Hf₂CO (0001) in R-3m by r²SCAN -> E_vac − EF 4.36 eV
elpasolite Cs₂AgBiCl₆ by the Bethe-Salpeter equation (on r²SCAN's bands, from G0W0's gap) -> calculated first bright exciton energy (based on the G0W0 gap) 3.98 eV
LaRuSbO₆ in P312, bands: r2scan by constrained RPA (on r²SCAN's bands without spin) -> partially screened Coulomb interaction U of the frontier d bands (cRPA) 3.1 eV, JH (cRPA, frontier d bands) 0.27 eV, cRPA U/W ratio of the frontier d bands 3.03, energy cost of moving an electron between two ions divided by the hopping broadening of its orbitals 3.15
Ag₂HgO₂ (silver mercury oxide) in P4₃2₁2 by TASK -> calculated energy difference ΔEg between the smallest direct and fundamental band gaps in TASK 0.00 eV
Mg-Ir-In compound MgIrIn₂ in Cmcm, (041) surface by r²SCAN -> surface energy 0.91 J/m2
MgV₂O₅ (magnesium vanadium oxide) in Cmcm by r²SCAN+U -> bulk modulus B0 111 GPa
Cu7V6O19 in P-1 by Boltzmann equation in r²SCAN+U (remark: without scattering by spins) -> maximum-to-minimum directional phonon thermal conductivity ratio at room temperature from r²SCAN+U 1.42, lowest directional κL at room temperature (r²SCAN+U) 1.78 W/(m·K), directionally averaged κL at room temperature (BTE, r2SCAN+U) 2.08 W/(m·K)
Sc₃RuC₄ (scandium ruthenium carbide) in Immm, (100) surface by r²SCAN -> surface energy 2.26 J/m2
La5IrSe4 in I4/mmm by r²SCAN+rVV10 -> total magnetic moment per atom 0.00 μB per atom
ullmannite-type BiIrSe (210) by r²SCAN (remark: may be polar) -> surface energy 1.14 J/m2
Hf₂BN in Cmcm by r²SCAN -> modulus of rigidity 148 GPa, elastic modulus 365 GPa
Li8Ag in I4/mmm by r²SCAN -> modulus of rigidity 7 GPa, elastic modulus 19 GPa
LiAlO2 in P41212 by HSE06 -> calculated direct band gap 6.55 eV
K-Cd-In compound K₂CdIn₇ in P-4m2 by r²SCAN -> bulk modulus B0 31 GPa
In₃GaP₄ (indium gallium phosphide) in P-43m by HSE06 -> calculated electronic band gap 1.64 eV [measured: In0.75Ga0.25P (P63mc): band gap = 1.6 eV (nanostructure, 10 K, photoluminescence assigned to band-to-band emission)]
ErCu₃S₃ (erbium copper sulfide) in R-3, (0001) surface by r²SCAN (remark: 4f levels left out) -> IP 4.39 eV